Calculated properties

| crystal | symmetry | functional | remark | result | experiment |
|---|---|---|---|---|---|
| Ca₂AuGa₃ | Cm, #8 | PET-OMat-S (machine-learned potential) | without LO-TO splitting | top optical phonon 203 cm⁻¹ | - |
| Nb₂Mo₄IrPt | Pm, #6 | GGA-PBEsol | - | volume 16 Å³ per atom | - |
| SrSnSe2 | R-3m | GGA-PBEsol | - | lattice constant a 4.306 Å; lattice constant c 21.26 Å; density 5.315 g/cm³; mean distance to the nearest neighbour 3.041 Å | - |
| InGa₂B₂Sb₅ | R3m, #160 | GGA-PBEsol | without LO-TO splitting | top optical phonon 533 cm⁻¹ | - |
| ZrSeTe | P-3m1, #164 | GW (G0W0 from PBE) | - | calculated band gap 0.0 eV | - |
| BaLaZn2Si2 | P-3m1 | MS1 | - | density of states within about 0.2 eV of the Fermi level 0.514 states/eV per atom | - |
| ZnCd₃SSe₂Te | Amm2, #38 | SCAN | doubtful: it includes the strain energy of another functional's geometry | energy of formation -0.6 eV per atom | - |
| sodium tetrafluoroaurate(III) | C2/m, #12 | GGA-PBEsol | - | volume 16 Å³ per atom | NaAuF4 (I4/mcm): volume 13.90 Å³/atom (diffraction) |
| SiGe | P63mc | HSE | - | lowest optical phonon at the zone centre (negative if imaginary) 68.07 cm⁻¹ | - |
| Y4InGa3Se2 | Pm | r²SCAN | - | density of states within about 0.4 eV of the Fermi level 0.219 states/eV per atom; highest zone-centre vibration of the computed cell 253.4 cm⁻¹; energy of mixing from Y2Ga2Se and Y2In2Se in the R-3m structure 13.10 meV/atom | - |
| ilmenite nickel titanium trioxide | R-3, #148 | rigid-ion Morse (force field) | not the ground state; without LO-TO splitting | top optical phonon 802 cm⁻¹ | highest zone-centre phonon 705 cm⁻¹ (powder, Raman spectroscopy) |
| BaCuGa | P4/nmm | optB88-vdW | doubtful: it includes the strain energy of another functional's geometry | energy of formation -0.3 eV per atom | - |
| Li₂Mg₂TlGaO₆ | C2, #5 | MACE-MPA-0 (machine-learned potential) | - | shear modulus (Hill average) 65.68 GPa; Young's modulus (Hill average) 165.0 GPa; Poisson's ratio (Hill average) 0.257; longitudinal speed of sound in a polycrystal 5.872 km/s; transverse speed of sound in a polycrystal 3.360 km/s; elastic Debye temperature 511.0 K | - |
| Ba₂BN₂Cl | R-3m, #166 | LDA | - | volume 23 Å³ per atom | - |
| BiGaO3 | Cm | AK13 | - | mean electron mass 0.51 electron masses | - |
| Zr₂Pd₃Ag | P4mm, #99 | SevenNet-0 (machine-learned potential) | - | highest zone-centre vibration of the computed cell 182.8 cm⁻¹ | - |
| Ag₂ZnPbS₂Te₂ | Fmm2, #42 | PET-OMAD-S (machine-learned potential) | without LO-TO splitting | top optical phonon 326 cm⁻¹ | - |
| Au₇Cu | Fm-3m, #225 | HSE | - | lowest optical phonon at the zone centre (negative if imaginary) 44.47 cm⁻¹ | - |
| Pd3Se2 | R32 | HSEsol | - | volume 18 Å³ per atom | - |
| SrAg₂S₂ | I4/mmm, #139 | GGA-PBEsol | - | mean electron mass 0.14 electron masses | - |
| K₄PdPtS₄ | Cm, #8 | r²SCAN | - | mean electronic relative permittivity 4.955; long-wavelength refractive index (mean over directions) 2.226 | - |
| AgAlSnS₄ | I-4, #82 | MACE-MPA-0 (machine-learned potential) | - | lowest optical phonon at the zone centre (negative if imaginary) 55.19 cm⁻¹ | - |
| CaZrCl₆ | Fm-3m, #225 | PET-MAD-S 1.6 (machine-learned potential) | without LO-TO splitting | top optical phonon 357 cm⁻¹ | - |
| ScZrTi₂P₂ | I4mm, #107 | r²SCAN | - | lowest optical phonon at the zone centre (negative if imaginary) 169.2 cm⁻¹ | - |